{"compound": "SiSn", "space_group": "Fm3̄m, No. 225", "method": "WC", "mean density of states in a window of roughly ±0.2 eV centred on E_F [states/eV per atom]": 0.526, "average electron speed at the Fermi level [10⁵ m/s]": 12.89}
{"compound": "rock-salt CZr", "space_group": "Fm3̄m, No. 225", "system": "+0.8% biaxial strain parallel to (110)", "method": "r2SCAN", "mean density of states in a window of roughly ±0.2 eV centred on E_F [states/eV per atom]": 0.134, "strain energy [meV per atom]": 2.611, "mean in-plane stress (negative in compression) [GPa]": 4.030}
{"compound": "TiSnTe₄ (titanium tin telluride)", "space_group": "P2/m, No. 10", "method": "LDA", "mean density of states in a window of roughly ±0.2 eV centred on E_F [states/eV per atom]": 0.563}
{"compound": "orthorhombic PtSi", "space_group": "Pnma", "system": "-1% uniaxial strain along [100]", "method": "PBE", "mean density of states in a window of roughly ±0.2 eV centred on E_F [states/eV per atom]": 0.230}
{"compound": "ZrTi2VSi4", "space_group": "Pmmm", "system": "+4.5% shear strain between [100] and [010]", "method": "r2SCAN", "mean density of states in a window of roughly ±0.2 eV centred on E_F [states/eV per atom]": 0.508}
{"compound": "Ge₃Ni₂Pd₂Si", "space_group": "Pm, No. 6", "method": "PBEsol", "mean density of states in a window of roughly ±0.2 eV centred on E_F [states/eV per atom]": 0.306}
{"compound": "CCrNZr", "space_group": "R3m, No. 160", "system": "-0.5% biaxial strain parallel to (0001)", "method": "PBEsol", "remark": "not the ground state", "mean density of states in a window of roughly ±0.2 eV centred on E_F [states/eV per atom]": 0.596, "average electron speed at the Fermi level [10⁵ m/s]": 2.941, "spin polarisation in the vicinity of the Fermi level [%]": 51.31, "largest atomic spin magnetic moment [μ_B]": 2.120, "strain energy [meV per atom]": 0.929, "mean in-plane stress (negative in compression) [GPa]": -2.553}
{"compound": "Ge₂Si₂Ti₃W", "space_group": "Pm, No. 6", "system": "-1.2% biaxial strain parallel to (001)", "method": "r2SCAN", "remark": "doubtful: the average over energy may be far from the value at the Fermi level itself, and can even change the other way", "mean density of states in a window of roughly ±0.2 eV centred on E_F [states/eV per atom]": 0.440}
{"compound": "In", "space_group": "I4₁/amd, No. 141", "method": "r2SCAN", "mean density of states in a window of roughly ±0.2 eV centred on E_F [states/eV per atom]": 0.519, "average electron speed at the Fermi level [10⁵ m/s]": 13.46}
{"compound": "HfVO4", "space_group": "R-3m", "method": "vdW-DF-cx", "mean density of states in a window of roughly ±0.2 eV centred on E_F [states/eV per atom]": 0.495, "spin polarisation in the vicinity of the Fermi level [%]": 100, "largest atomic spin magnetic moment [μ_B]": 1.076}
{"compound": "SmS (samarium sulfide)", "space_group": "Fm3̄m, No. 225", "method": "SCAN", "mean density of states in a window of roughly ±0.2 eV centred on E_F [states/eV per atom]": 0.976, "average electron speed at the Fermi level [10⁵ m/s]": 1.668, "spin polarisation in the vicinity of the Fermi level [%]": 83.02, "largest atomic spin magnetic moment [μ_B]": 5.480}
{"compound": "cubic perovskite BaFeO₃", "method": "WC", "mean density of states in a window of roughly ±0.2 eV centred on E_F [states/eV per atom]": 0.226, "spin polarisation in the vicinity of the Fermi level [%]": -12.37, "largest atomic spin magnetic moment [μ_B]": 2.796}
{"compound": "Ge₂PdPt₃Si₂", "space_group": "Pm, No. 6", "system": "uniaxial [001] strain of -0.8%", "method": "MS2", "mean density of states in a window of roughly ±0.2 eV centred on E_F [states/eV per atom]": 0.242}
{"compound": "Al", "space_group": "Fm-3m", "system": "started as I4/mmm", "observed": "shear modulus = 26.2 GPa (fcc), Young's modulus = 68.9 GPa (fcc, 298 K), C11 = 108.2 GPa (single crystal, 293 K, isothermal), C12 = 60.41 GPa (single crystal, 300 K)", "method": "LDA", "mean density of states in a window of roughly ±0.2 eV centred on E_F [states/eV per atom]": 0.368, "average electron speed at the Fermi level [10⁵ m/s]": 14.99, "polycrystalline shear modulus in the Voigt-Reuss-Hill approximation [GPa]": 36.26, "VRH-averaged elastic modulus E [GPa]": 95.05, "second-order elastic constant C11 [GPa]": 128.9, "second-order elastic constant C12 [GPa]": 61.04}
{"compound": "A15 GaMo₃", "system": "+2% biaxial strain parallel to (001)", "method": "PBE", "mean density of states in a window of roughly ±0.2 eV centred on E_F [states/eV per atom]": 0.490, "strain energy [meV per atom]": 16.54, "mean in-plane stress (negative in compression) [GPa]": 8.702}
{"compound": "As₂Sb₂Zn₄Zr", "space_group": "P4/mmm, No. 123", "system": "-3% biaxial strain parallel to (001)", "method": "r2SCAN", "mean density of states in a window of roughly ±0.2 eV centred on E_F [states/eV per atom]": 0.292, "mean in-plane stress (negative in compression) [GPa]": -4.194}
{"compound": "Pb₂ZrRuO₆ (lead zirconium ruthenium oxide)", "space_group": "P4/mmm, No. 123", "method": "LDA", "mean density of states in a window of roughly ±0.2 eV centred on E_F [states/eV per atom]": 0.491}
{"compound": "NiIr intermetallic", "space_group": "Pm3̄m, No. 221", "system": "at 1.5 gigapascals", "method": "PBEsol+SOC", "mean density of states in a window of roughly ±0.2 eV centred on E_F [states/eV per atom]": 1.183, "average electron speed at the Fermi level [10⁵ m/s]": 3.636}
{"compound": "rock-salt TeZn", "method": "revPBE", "mean density of states in a window of roughly ±0.2 eV centred on E_F [states/eV per atom]": 0.470, "average electron speed at the Fermi level [10⁵ m/s]": 5.601}
{"compound": "PdNiIn intermetallic", "space_group": "P4/nmm, No. 129", "method": "WC", "mean density of states in a window of roughly ±0.2 eV centred on E_F [states/eV per atom]": 0.565}
{"compound": "Sr₂AlTaTe₆ (strontium aluminum tantalum telluride)", "space_group": "C2/m, No. 12", "method": "r2SCAN", "remark": "doubtful", "mean density of states in a window of roughly ±0.2 eV centred on E_F [states/eV per atom]": 0.186}
{"compound": "fcc H₂Sc", "method": "r2SCAN", "mean density of states in a window of roughly ±0.2 eV centred on E_F [states/eV per atom]": 0.224, "average electron speed at the Fermi level [10⁵ m/s]": 5.917, "polycrystalline shear modulus in the Voigt-Reuss-Hill approximation [GPa]": 75.70, "VRH-averaged elastic modulus E [GPa]": 181.9, "second-order elastic constant C11 [GPa]": 183.6, "second-order elastic constant C12 [GPa]": 60.58}
{"compound": "rock-salt InSb", "space_group": "Fm3̄m, No. 225", "observed": "InSb (F-43m): shear modulus = 22.1 GPa (isotropic average of measured elastic constants); InSb (zincblende, F-43m): Young's modulus = 61.9 GPa (isotropic polycrystal average)", "method": "LDA", "mean density of states in a window of roughly ±0.2 eV centred on E_F [states/eV per atom]": 0.607, "average electron speed at the Fermi level [10⁵ m/s]": 10.22, "polycrystalline shear modulus in the Voigt-Reuss-Hill approximation [GPa]": 18.35, "VRH-averaged elastic modulus E [GPa]": 49.96, "second-order elastic constant C11 [GPa]": 130.0, "second-order elastic constant C12 [GPa]": 25.19}
{"compound": "LiCu₂H₆ (lithium copper hydride)", "space_group": "P321, No. 150", "system": "with the lattice vectors of LiAg₂H₆", "method": "RPBE+D3", "mean density of states in a window of roughly ±0.2 eV centred on E_F [states/eV per atom]": 0.119}